Calculated properties

Q: What does r2SCAN+rVV10 give for trigonal Sb₈O₁₁ in #156?
A: The volume is 18 Å³/atom.

Q: What does r2SCAN+rVV10 give for Sr5Y2O8 in Cmcm?
A: The bulk modulus is 107 GPa.

Task: estimate the DFT-r2SCAN result for orthorhombic Er₂Au in #62.
Answer: formation enthalpy -0.8 eV/atom

Task: estimate the DFT-r2SCAN result for orthorhombic Ga₂TiIr₃O₁₂ in #65.
Answer: G-modulus 104 GPa and E-modulus 273 GPa

Q: What does DFT-PBEsol give for tetragonal La₃Ru₂Zn₂P in #139?
A: The G-modulus is 33 GPa and the E-modulus is 87 GPa.

Q: What does DFT-r2SCAN give for the (201) surface of LuFe4P2 in P42/mnm?
A: The electron work function is 4.0 eV.

Task: estimate the DFT-HSE06 result for Cd2SiS4 in I-4.
Answer: calculated VBM–CBM gap 3.2 eV

Task: estimate the the filling of voids (a learned potential's choice of filling) result for ReOs3Ir3 in P63/m (element: H).
Answer: moles of H atoms taken up per mole of host formula units 6

Task: estimate the r2SCAN, from the Fermi surface result for trigonal ScHfCuAl₃ in #164.
Answer: average plasma frequency 2.56 eV

Q: What does DFT-r2SCAN give for a neutral vacant Ba site (Va(Ba)) in tetragonal BaIrSi₃ in #107 (Ba-rich)?
A: The formation energy is 3.7 eV.

Q: What does G₀W₀@r2SCAN (with r2SCAN's spin-orbit coupling added) give for Sr2HfZrO6 in P21/c?
A: The calculated minimum direct band gap (G0W0+SOC) is 6.19 eV and the calculated minimum direct gap minus fundamental gap from G0W0 with spin-orbit coupling is 0.00 eV.

Task: estimate the HSEsol result for orthorhombic Cs₄Be₃As₂S₂ in #66.
Answer: formation enthalpy -0.8 eV/atom

Q: What does DFT-r2SCAN give for tetragonal SmOsGe in #139?
A: The volume is 21 Å³/atom.

Task: estimate the DFT-r2SCAN result for orthorhombic Ti₅Pt₂B₈ in #71.
Answer: bulk modulus 246 GPa

Task: estimate the DFT-r2SCAN result for orthorhombic ThH₂S in #59.
Answer: G-modulus 47 GPa and E-modulus 117 GPa

Task: estimate the DFT-r2SCAN result for Mo3Sb2O14 in P-1.
Answer: bulk modulus 54 GPa

Q: What does DFT-r2SCAN give for cubic LiCu₃S₂ in #224?
A: The ρ_calc is 5.13 g/cm3 and the cohesive energy of the solid is 3.66 eV/atom.

Q: What does DFT-r2SCAN give for a tetragonal Mn₄ScN₅(3 1 0) slab in #87?
A: The electron work function is 3.4 eV.

Q: What does r2SCAN, without spin-orbit coupling, over all directions give for orthorhombic SiC in #39?
A: The conduction-band effective mass is 0.39 m₀.
Measurements on SiC (α, P63mc) find an electron mass of 0.6 m_e (averaged effective mass).

Q: What does r2SCAN+rVV10, against HSE06's band edges give for a P-on-S substitution (P(S)) in orthorhombic MgBe₂S₃ in #36?
A: The donor depth below E_c is 3.75 eV, the energy of the defect's acceptor level (E_VBM = 0) is 1.71 eV, the energy separation between the deepest defect level and the nearest band edge is 1.71 eV, the photon energy at the acceptor emission maximum is 2.86 eV and the classical barrier for nonradiative carrier capture is 4.11 eV.

Q: What does DFT-r2SCAN give for an orthorhombic Sc₄ZrN₅(0 1 0) slab in #71?
A: The electron work function is 2.4 eV.

Q: What does r2SCAN+U give for CaCr2O4 in Pnma?
A: The formation enthalpy is -2.7 eV/atom.
Measurements on it find a formation enthalpy of -1830 kJ/mol (298 K, thermochemical tables).

Task: estimate the DFT-r2SCAN result for tetragonal GdBiO₃ in #84.
Answer: G-modulus 29 GPa and E-modulus 78 GPa

Q: What does r2SCAN+rVV10 give for triclinic K₂Ba₅F₁₂ in #1?
A: The ρ_calc is 4.08 g/cm3, the energy relative to competing phases is 75 meV/atom and the cohesive energy of the solid is 5.13 eV/atom.

Task: estimate the DFT-r2SCAN result for orthorhombic Mg₃B₄ in #71.
Answer: ρ_calc 2.50 g/cm3, energy relative to competing phases 97 meV/atom, cohesive energy of the solid 4.33 eV/atom and density of states at the Fermi energy 0.16 per eV per atom

Q: What does the study of a defect (r2SCAN, along one configuration coordinate) give for As on Se's site in SrCuBeGaSe4 in P31?
A: The RT width of the acceptor PL band is 0.27 eV and the Huang-Rhys factor of the defect is 7.3.

Task: estimate the the study of adsorption in HSE06 (starting from r2SCAN's structures) result for a rhombohedral NaHf₃TaC₃S₂(0001) slab in #160 (remark: on one of two sides that nearly tie).
Answer: O adsorption energy (HSE06) 1.75 eV

Q: What does DFT-r2SCAN give for monoclinic HfNb₁₁N₂₀ in #6?
A: The total magnetic moment per atom is 0.0 μB/atom.

Q: What does DFT-r2SCAN give for a monoclinic Pb₂P₂S₆(1 0 1) slab in #14?
A: The surface formation energy is 0.2 J/m2.

Q: What does DFT-r2SCAN give for tetragonal CaMgS₂ in #141?
A: The formation enthalpy is -2.0 eV/atom.

Task: estimate the DFT-r2SCAN result for cubic Y₂NH₃ in #224.
Answer: total magnetic moment per atom 0.0 μB/atom

Q: What does DFT-r2SCAN give for orthorhombic Zr₃NbMoMnGe₃ in #44?
A: The average vacancy-set energy is 2.40 eV.